First-principles data

r2SCAN predicts that IrBa2O4 in C2 has a volume per atom of 16 A^3/atom. r2SCAN gives domeykite (tricopper arsenide) a volume per atom of 14 A^3/atom. Experimentally, it has a volume of 13.91 Å³/atom (diffraction). r2SCAN predicts that ThAl8CdCu6O24 in Pm-3 has a volume per atom of 9 A^3/atom. r2SCAN predicts that TaNaN2 in R3 has a volume per atom of 19 A^3/atom. r2SCAN gives CrGaO3 in C2/m a volume per atom of 11 A^3/atom. r2SCAN gives RbZr10O4N8 in P2/m a volume per atom of 14 A^3/atom. r2SCAN gives AlGa3P4 in P-43m a volume per atom of 20 A^3/atom. r2SCAN gives GaCd2LiO4 in Pc a volume per atom of 13 A^3/atom. r2SCAN+rVV10 gives Li8Zn4GaGe2VS16 in I-4 a volume per atom of 20 A^3/atom. r2SCAN+U predicts that Mo3Tl2O12 in R-3 has a volume per atom of 20 A^3/atom. r2SCAN predicts that BeIr6Y2 in Fm-3m has a volume per atom of 16 A^3/atom. r2SCAN+rVV10 predicts that PbTe23S12O84 in P1 has a volume per atom of 14 A^3/atom. r2SCAN predicts that Mg2BiLuO6 in R3 has a volume per atom of 12 A^3/atom. r2SCAN gives Bi2Sr2O2Se3 in C2/m a volume per atom of 25 A^3/atom. In the lab, Bi2Sr2O2Se3 (P21/c) shows a volume of 24.33 Å³/atom (295 K, diffraction). r2SCAN gives VTi4Th2Ca2RbO16 in P-1 a volume per atom of 13 A^3/atom. HSE06 gives TiSi2O6 in Pbcn a volume per atom of 11 A^3/atom. r2SCAN gives Ba6Ge14OsSi9O54 in Pm a volume per atom of 14 A^3/atom. HSE06+D3 gives W2NbS5Cl in Pm a volume per atom of 17 A^3/atom. r2SCAN+U predicts that V2Ca4O9 in P21/m has a volume per atom of 16 A^3/atom. r2SCAN predicts that PtSr2H2 in Pnma (nonmagnetic calculation) has a volume per atom of 21 A^3/atom. r2SCAN predicts that Ir2NiGe6 in P-3m1 has a volume per atom of 17 A^3/atom. r2SCAN+rVV10 predicts that RuSr24Si8O7 in P-1 has a volume per atom of 26 A^3/atom. PBE0 predicts that Na2Ge2O3 in I213 has a volume per atom of 15 A^3/atom. r2SCAN predicts that NbSiSb in P4/nmm has a volume per atom of 18 A^3/atom.